In experiments on MnTe2 (Pa-3), the volume is 27.89 Å³/atom (diffraction). trigonal MnTe2 (space group P-3m1, no. 164) was studied in DFT-LDA (remark: doubtful), where its volume per atom equals 22.4 Å³ per atom.
Within DFT (PBEsol), trigonal CoCuNiSn2 (space group P3m1, no. 156) (+2% (11-20) biaxial strain) is found to have a volume per atom of 15.7 Å³ per atom.
Experimentally, YVO4 (I41/amd) has a volume of 13.28 Å³/atom (diffraction). Within r2SCAN-L, YVO4 (space group I41/amd) is found to have a volume per atom of 13.3 Å³ per atom.
orthorhombic AlInPSb (space group Pmm2, no. 25) was studied in DFT (PBEsol), where its volume per atom equals 27.0 Å³ per atom.
Within HISS, orthorhombic As3Ga2In2Sb (space group Fmm2, no. 42) is found to have a volume per atom of 26.5 Å³ per atom.
Within GFN1-xTB (tight binding), orthorhombic Al5As3P2 (space group Imm2, no. 44) is found to have a volume per atom of 21.5 Å³ per atom.
rhombohedral KMg4Sb3 (space group R-3m, no. 166) (+2% (0001) biaxial strain) was studied in MACE-MPA-0+D3(BJ) (machine-learned potential), where its volume per atom equals 29.5 Å³ per atom.
hexagonal BrHIK (space group P63mc, no. 186) was studied in PET-OMat-S+D3(BJ) (machine-learned potential), where its volume per atom equals 40.0 Å³ per atom.
Within DFT-LDA, monoclinic Ca2Cd3MgSb4 (space group Cm, no. 8) is found to have a volume per atom of 26.6 Å³ per atom.
Zr2Rh2AsP (space group P-4m2) was studied in r2SCAN+D3(BJ)-ATM, where its volume per atom equals 18.0 Å³ per atom.
In the lab, GaN (P63mc) shows a volume of 11.52 Å³/atom (diffraction). Within PET-OMAD-S (machine-learned potential), GaN is found to have a volume per atom of 11.4 Å³ per atom.
In experiments on LiNbO3 (R-3), the volume is 11.26 Å³/atom (diffraction). Within DFT (PBEsol), ilmenite-type LiNbO3 (space group R-3, no. 148) is found to have a volume per atom of 11.0 Å³ per atom.
Measurements on InS (Pnnm) find a volume of 23.29 Å³/atom (diffraction). monoclinic InS (space group C2/m, no. 12) was studied in rVV10, where its volume per atom equals 26.9 Å³ per atom.
Within PET-OMat-S (machine-learned potential), In4AlP5 (space group I-4) is found to have a volume per atom of 25.1 Å³ per atom.
rhombohedral C4Ge3Sn3 (space group R3m, no. 160) was studied in PET-OMat-S (machine-learned potential), where its volume per atom equals 17.7 Å³ per atom.
rhombohedral Ga2In3P4Sb (space group R3m, no. 160) (+1.6% (0001) biaxial strain) was studied in N12, where its volume per atom equals 25.1 Å³ per atom.
cubic Al4TaZr (space group F-43m, no. 216) was studied in r2SCAN meta-GGA, where its volume per atom equals 16.5 Å³ per atom.
Within DFT (PBEsol), orthorhombic MoNbSi8W2 (space group Cmmm, no. 65) is found to have a volume per atom of 13.6 Å³ per atom.
monoclinic Mo3Ni2 (space group C2/m, no. 12) was studied in EAM (force field), where its volume per atom equals 14.3 Å³ per atom.
tetragonal C2SiTi (space group P-4m2, no. 115) was studied in r2SCAN meta-GGA, where its volume per atom equals 11.8 Å³ per atom.
Within PET-OMat-S (machine-learned potential), Pd3AgCu2 (space group P-3m1) is found to have a volume per atom of 14.6 Å³ per atom.
rhombohedral CdS5Zn4 (space group R3m, no. 160) was studied in HSE06 hybrid DFT, where its volume per atom equals 21.0 Å³ per atom.
Within SOGGA, tetragonal ScTeY (space group P4/nmm, no. 129) is found to have a volume per atom of 23.9 Å³ per atom.
tetragonal AlIn2Ir3 (space group P4/mmm, no. 123) (+3.6% (001) biaxial strain) was studied in PET-OMat-S (machine-learned potential), where its volume per atom equals 16.4 Å³ per atom.